Computed values

orthorhombic CoGe (cobalt monogermanide) (Pnma, No. 62) was studied in optB86b-vdW, where its N(E) within ~0.2 eV of EF equals 0.777 states/eV per atom.
a (001)-oriented tetragonal intermetallic NbIr2 surface (I4_1/amd, No. 141) (12.0 Å film) was studied in r²SCAN, where its average nearest-neighbour interatomic distance equals 2.721 Å, its separation of the film's two opposite outermost atomic planes equals 9.961 Å and its minimum atomic pair distance r_min equals 2.700 Å.
Within LDA, a (11-20)-oriented rhombohedral LaYSeS surface (R3m, No. 160) (4.0 Å film) (remark: doubtful: it includes the strain energy of another functional's geometry) is found to have a surface energy of 1.16 J/m².
hexagonal Hf4AlC2Se (P-6m2, No. 187) was studied in HISS, where its N(E) within ~0.2 eV of EF equals 0.141 states/eV per atom.
cubic K2LiRhH6 (potassium lithium rhodium hydride) (Fm-3m, No. 225) was studied in LDA, where its electron band mass equals 0.64 m_e.
Rhodium substituting for tantalum (Rh_{Ta}) in rhombohedral double perovskite Ba2BiTaO6 (1 in 4) was studied in r²SCAN, where its calculated max. energy gap near EF equals 1.098 eV and its calculated ε(lowest unoccupied) − ε(highest occupied) equals 0.000 eV. Experiment gives Ba2BiTaO6 (R-3) a band gap of 3.2 eV (film, 40 nm, optical absorption).
triclinic V2AgO6 (vanadium silver oxide) (P-1, No. 2) was studied in MS1, where its largest on-site spin moment equals 0.486 μB.
The (010) surface of PbCd3Se2Te2 (Amm2) (10.1 Å film) was studied in HSE06, where its surface energy equals 0.13 J/m².
Within HSE06, the (100) face of orthorhombic Ca3Ga2Ge2 (calcium gallium germanide) (Immm, No. 71) (10.1 Å film) is found to have a WF of 3.85 eV.
Within HSEsol, Ru2Ir3Zn (P4/mmm) is found to have a N(E) within ~0.2 eV of EF of 0.515 states/eV per atom.
Within BLYP, NaLiScSbS4 (P2/m) is found to have a volume of 22.0 Å³ per atom.
Within HSE06, a (10-10)-oriented hexagonal intermetallic Ta2PdAl3 surface (P6_3/mmc, No. 194) (8.9 Å film) (remark: doubtful: it includes the strain energy of another functional's geometry) is found to have a surface energy of 2.29 J/m².
Within HSE06, TlSe-type In0.5Ga0.5Te (remark: doubtful: it includes the strain energy of another functional's geometry) is found to have an enthalpy of formation of -0.37 eV atom⁻¹.
Within optB86b-vdW, a neutral silver vacancy defect (v_{Ag}) (site 2 of 2) in tetragonal intermetallic CrAu12Ag3 (P4/mmm, No. 123) (32-atom cell, from the pure elements) (remark: doubtful: it includes the strain energy of another functional's geometry) is found to have an E_form of 2.34 eV.
Within PET-MAD-S 1.6 (machine-learned potential), orthorhombic Zr2AuB2 (zirconium gold boride) (Cmmm, No. 65) is found to have a volume of 14.2 Å³ per atom.
tetragonal intermetallic Ti3VMn4 (P4/mmm, No. 123) was studied in HSE06 (remark: doubtful: the average over energy may be far from the value at the Fermi level itself, and can even change the other way), where its N(E) within ~0.4 eV of EF equals 0.806 states/eV per atom.